| formula | symmetry | case | experiment | functional | remark | result |
|---|---|---|---|---|---|---|
| SnGe2Se3 | C2/m | at 3 GPa | - | PET-OMat-S (machine-learned potential) | - | average volume per atom 23 Å3/atom |
| SnGe3SSe2Te | Pmm2 | - | - | r2SCAN+SOC | doubtful: it includes the strain energy of another functional's geometry | E_f -0.1 eV/atom |
| rhombohedral BiFeO3 | - | at p = 5 GPa | BiFeO3 (R3c) at ambient pressure: ordered moment 3.75 μB (for Fe) | r2SCAN | - | maximum local spin moment 3.954 μ_B |
| rock-salt CrN | - | - | - | PBEsol | not the ground state | total magnetic moment per atom 0.7 μ_B/atom |
| CoAuCu | P3m1 | at p = 7.5 GPa | - | PBE | - | calculated band gap 0.0 eV |
| Ti2Sn | P63/mmc | -0.5% biaxial strain in the (0001) plane | unstrained Ti2Sn (P63/mmc): volume 17.81 Å³/atom (diffraction) | PBEsol | - | average volume per atom 18 Å3/atom |
| Ga5AlP6 | C222 | (001)-plane biaxial strain: +1.2% | - | GLLB-SC | - | me* 0.32 m_0 |
| K3GaP2 | C2/c | - | - | PBE0@PBE | - | calculated band gap 2.6 eV |
| TaVSe5 | I4mm | at 2 GPa | - | PBEsol | - | average volume per atom 35 Å3/atom |
| FeCo2Ni | P4/mmm | (100)-plane biaxial strain: -1% | - | PBEsol | - | density of electronic states g(E) within roughly 0.2 eV on either side of the Fermi level 0.924 states/eV per atom; Fermi velocity averaged over the Fermi surface 2.974 10⁵ m/s; spin polarisation near the Fermi level -55.52 %; maximum local spin moment 2.564 μ_B; elastic strain energy 1.719 meV per atom; ⟨σ∥⟩ (tension positive) -2.441 GPa |
| ScV2N2Cl | P-6m2 | - | - | optB88-vdW | - | density of electronic states g(E) within roughly 0.2 eV on either side of the Fermi level 0.752 states/eV per atom |
| hexagonal delafossite ScCuO2 | - | - | ScCuO2 (3-layer polytype, R-3m): optical gap 3.88 eV (powder, UV-vis absorption spectra) | GW (G0W0 from PBE) | - | calculated lowest direct band-gap energy E_dir 3.527 eV |
| CdZn3Se2Te2 | Pm | (001)-plane biaxial strain: -2.4% | - | PBEsol | - | me* 0.08 m_0 |
| Sr2ZnMoO6 | Fm-3m | at 4.5 GPa | Sr2ZnMoO6 (I4/m) at ambient pressure: volume 12.46 Å³/atom (diffraction) | PBE | - | average volume per atom 12 Å3/atom |
| Sn2SSe | Pmn21 | +3% biaxial (010) strain at constant perpendicular cell length | - | LDA | - | me* 0.20 m_0 |
| GeSi2N4 | P21/m | - | - | revPBE+D3(BJ) | - | me* 0.44 m_0 |